DFT results

anti-CdI2-type Ti2O in P-3m1 (-3% biaxial strain in the (0001) plane) was studied in DFT (PBE), where its lattice constant a equals 2.890 Å, its lattice constant c equals 4.910 Å, its density equals 5.224 g/cm³, its mean distance to the nearest neighbour equals 2.135 Å, its shortest distance from O to its first shell of neighbours equals 2.135 Å and its longest distance from O to its first shell of neighbours equals 2.135 Å. As measured, unstrained Ti2O (anti-CdI2 type, P-3m1) has a = 2.96 Å (298 K). As measured, unstrained Ti2O (hexagonal, P-3m1) has a density of 5 g/cm³ (X-ray density).
Within DFT (PBE), monoclinic silver plumbite in C2/c, monoclinic (-3% strain applied along the [100] axis) is found to have a lattice constant a of 8.534 Å, a lattice constant b of 9.199 Å, a lattice constant c of 6.175 Å, a density of 8.155 g/cm³, a mean distance to the nearest neighbour of 2.135 Å and a shortest distance from Pb to its first shell of neighbours of 2.272 Å. Experimentally, Ag2PbO2 (C2/c) has b = 8.704 Å (crystal structure refinement, on the paper's own axes).
Within DFT (PBE), Sn3Ge5C2 in Imm2 (-1.5% biaxial strain in the (001) plane) is found to have a lattice constant a of 3.846 Å, a lattice constant b of 3.855 Å, a lattice constant c of 29.05 Å, a density of 5.730 g/cm³, a mean distance to the nearest neighbour of 2.333 Å and a shortest distance from Ge to its first shell of neighbours of 2.170 Å.
rhombohedral magnesium tin nitride in R3m, rhombohedral (at p = 5 GPa) was studied in DFT (PBE), where its lattice constant a equals 3.394 Å, its lattice constant c equals 16.71 Å, its density equals 5.109 g/cm³, its mean distance to the nearest neighbour equals 2.040 Å, its shortest distance from Sn to its first shell of neighbours equals 1.996 Å and its longest distance from Sn to its first shell of neighbours equals 2.135 Å.
Within DFT (PBEsol), Sb2O3 in Pccn is found to have a lattice constant a of 4.903 Å, a lattice constant b of 12.26 Å, a lattice constant c of 5.381 Å, a density of 5.984 g/cm³, a mean distance to the nearest neighbour of 2.021 Å and a shortest distance from Sb to its first shell of neighbours of 2.010 Å. Experimentally, it has a = 4.912, b = 12.47, c = 5.415 Å (beta, orthorhombic valentinite, 300 K, powder neutron diffraction, on the paper's own axes) and a density of 5.67 g/cm³ (valentinite, listed as specific gravity).
Sc3RuIr2P3 in Amm2 was studied in DFT (PBEsol), where its lattice constant a equals 3.795 Å, its lattice constant b equals 11.00 Å, its lattice constant c equals 6.355 Å, its density equals 8.932 g/cm³, its mean distance to the nearest neighbour equals 2.505 Å and its shortest distance from P to its first shell of neighbours equals 2.414 Å.
hcp cobalt metal in P6_3/mmc, hexagonal (-3% (0001) biaxial strain) was studied in DFT (PBE), where its lattice constant a equals 2.413 Å, its lattice constant c equals 4.097 Å, its density equals 9.471 g/cm³, its mean distance to the nearest neighbour equals 2.413 Å, its shortest distance from Co to its first shell of neighbours equals 2.413 Å and its longest distance from Co to its first shell of neighbours equals 2.478 Å. When unstrained Co (hcp, P63/mmc) is measured, a = 2.507, c = 4.072 Å (298 K). When unstrained Co (hexagonal, P63/mmc) is measured, the density is 8.9 g/cm³ (298 K).
Within r2SCAN meta-GGA, monoclinic ordered Hf0.5Zr0.5O2 in Pc, monoclinic (-0.8% (001) biaxial strain) is found to have a lattice constant a of 5.027 Å, a lattice constant b of 5.003 Å, a lattice constant c of 5.282 Å, a density of 8.342 g/cm³, a mean distance to the nearest neighbour of 2.054 Å and a shortest distance from Zr to its first shell of neighbours of 2.028 Å.